Within r²SCAN+rVV10, Ba2GeSb4S10 [#135] is found to have a volume of 25.9 Å3/atom. In experiments on it, the volume is 25.66 Å³/atom (293 K, diffraction).

IrY2Ge2 [#12] was studied in r²SCAN+rVV10, where its volume equals 20.5 Å3/atom.

Within optB86b-vdW, NH4Cl3 [#111] is found to have a volume of 16.3 Å3/atom.

Within HSE, AgZnF3 [Pm-3m] is found to have a volume of 13.1 Å3/atom. In the lab, it shows a volume of 11.77 Å³/atom (diffraction).

Within r²SCAN+rVV10, PtZr3 [#223] is found to have a volume of 19.9 Å3/atom.

Within r²SCAN, MnMo [#221] is found to have a volume of 14.2 Å3/atom.

Within r²SCAN, NbZrGe2Sb2 [#99] is found to have a volume of 20.1 Å3/atom.

Within r²SCAN+rVV10, ZnLiNaBr4 [#82] is found to have a volume of 27.1 Å3/atom.

Cd2Lu [#191] was studied in r²SCAN+rVV10, where its volume equals 22.6 Å3/atom.

Within r²SCAN+D4, PtTe2 [#14] is found to have a volume of 24.9 Å3/atom. As measured, PtTe2 (P-3m1) has a volume of 24.43 Å³/atom (diffraction).

Within r²SCAN+rVV10, K3AlF6 [P21/c] (no spin) is found to have a volume of 15.1 Å3/atom.

Within r²SCAN+rVV10, ThC2 [#15] is found to have a volume of 15.5 Å3/atom.

Within r²SCAN+rVV10, PbZn11P4I12 [Pm] is found to have a volume of 30.5 Å3/atom.

Within r²SCAN, Ag3IrC6N6 [#1] (spin-paired calculation) is found to have a volume of 20.9 Å3/atom.

ZnBaBO3 [#166] was studied in HSE06+D3, where its volume equals 15.6 Å3/atom.

Within r²SCAN, Al3AuLa [#107] is found to have a volume of 20.9 Å3/atom.